Computed values

InMg₂Pd₈ (C2/m) by r2SCAN → optical absorption per unit volume of a small spherical particle in water between 400 and 700 nm 19 μm²/μm³, optical absorption per unit volume of a small spherical particle in water between 700 and 1350 nm 4.9 μm²/μm³
RaThP2 (R-3m) by HSE06 → theoretical band-gap energy 0.8 eV
Y3Ni2Ga4 (C2/m) by r2SCAN → average QTAIM charge of Y 1.65 e, average QTAIM charge of Ni -0.96 e, average QTAIM charge of Ga -0.76 e
Ga₆NZr₁₀ (P3̄1m) by r2SCAN → reflectance at 450 nm 44 %, reflectance at 550 nm 48 %, reflectance at 633 nm 51 %, reflectance at 650 nm 50 %
MgO₆Sr₂Ta (Fm3̄m) by r2SCAN → reflectance at 450 nm 8 %, reflectance at 550 nm 5 %, reflectance at 633 nm 3 %, reflectance at 650 nm 3 %
tetragonal Ruddlesden-Popper Hf₂O₇Sr₃ by r2SCAN → 11 component of the elastic stiffness tensor in Voigt notation 311 GPa, 12 component of the elastic stiffness tensor in Voigt notation 59.7 GPa, 13 component of the elastic stiffness tensor in Voigt notation 75.5 GPa, 33 component of the elastic stiffness tensor in Voigt notation 273 GPa, 44 component of the elastic stiffness tensor in Voigt notation 71.3 GPa, 66 component of the elastic stiffness tensor in Voigt notation 72.8 GPa
Ir₄MgSi₆ (I4̄2m) by r2SCAN → reflectance trough wavelength 670 nm, R at the reflectance dip 33 %
YPtGa4 (Cmcm) by r2SCAN → mean Bader basin volume V_Bader of Y 15.8 Å³, mean Bader basin volume V_Bader of Pt 23.2 Å³, mean Bader basin volume V_Bader of Ga 17.4 Å³
AuIr₂Ta₂ (P4/mbm) by r2SCAN → nearest-neighbour Ta–Ir distance 2.64 Å, shortest Au–Au distance 2.92 Å
Co₃Ir (P6₃/mmc) by r2SCAN → shear modulus 87.0 GPa, Young's modulus of elasticity 233 GPa, Poisson ratio (ν) 0.34, crystal density 13 g/cm³, bulk modulus 247 GPa, universal anisotropy index A^U 0.37
O₁₁S₂V₂ (P2₁/c) by r2SCAN → cell volume per atom 14 A^3/atom [measured: volume 13.47 Å³/atom (diffraction)]
CdF₆Rb₃ (P2₁/c) by r2SCAN → magnetic moment per atom 0.1 μB per atom